{"compound": "(100) tetragonal HfO₂ surface", "space_group": "P4₂/nmc, No. 137", "system": "10.8 Å film", "method": "PBEsol", "VBM depth below vacuum [eV]": 6.0}
{"compound": "alpha-MoO₃", "system": "two-dimensional crystal, 2 layers", "method": "rev-vdW-DF2", "energy of cleavage [J/m^2]": 0.3}
{"compound": "(100) orthorhombic ScIn₂N₃ surface", "space_group": "Cmc2₁, No. 36", "system": "5.3 Å film", "method": "r2SCAN", "calculated band gap [eV]": 1.1}
{"compound": "monoclinic Rb₂Mg₈YLuSb₈", "space_group": "C2/m, No. 12", "method": "PBEsol", "G_VRH [GPa]": 25.66, "Hill Young's modulus E_H [GPa]": 63.82, "highest Gamma-point phonon wavenumber of the calculated cell [1/cm]": 287.9, "energy relative to the composition-weighted average of RbMg₄LuSb₄ and RbMg₄YSb₄ in their P2/m forms [meV per atom]": 0.226, "polycrystalline Poisson's ratio ν (Hill average)": 0.243, "polycrystalline longitudinal sound velocity [km/s]": 4.058}
{"compound": "tetragonal NbMoV₈Si₆", "space_group": "I4̄2m, No. 121", "method": "LDA", "mean atomic volume [Å3/atom]": 13}
{"compound": "NaNbO3", "space_group": "R3c", "system": "(11-20) surface, 5.5 Å film", "method": "PBE", "VBM depth below vacuum [eV]": 5.8}
{"compound": "AlWCN", "space_group": "P3m1", "system": "neutral C vacancy, 36-atom cell, from the pure elements", "method": "PBE", "defect formation enthalpy ΔH_f [eV]": 0.7}
{"compound": "(112̄0) rhombohedral Sr₂N surface", "space_group": "R3̄m, No. 166", "system": "5.7 Å film", "method": "LDA", "electronic density of states near the Fermi level (within about 0.2 eV) [states/eV per atom]": 0.628}
{"compound": "demicheleite-(I) (BiSI)", "system": "(010) facet, 6.2 Å film", "method": "LAK", "conduction band minimum below the vacuum level [eV]": 4.0, "observed": "BiSI (Pnma): electron affinity = 4.3 eV (film, nanostructure, UPS ionisation energy minus optical gap)"}
{"compound": "rhombohedral CdZnSn₂O₆", "space_group": "R3, No. 146", "system": "Cu dopant on a Cd site, 1 in 4", "method": "PET-OMat-S (machine-learned potential)", "substitution energy E_sub [eV]": 2.1}
{"compound": "trigonal MgZnSe₂", "space_group": "P3m1, No. 156", "method": "HSE06@PBE", "calculated minimum direct band gap [eV]": 2.642}
{"compound": "SnCSi4", "space_group": "Cm", "method": "LAK", "electronic density of states near the Fermi level (within about 0.4 eV) [states/eV per atom]": 0.126}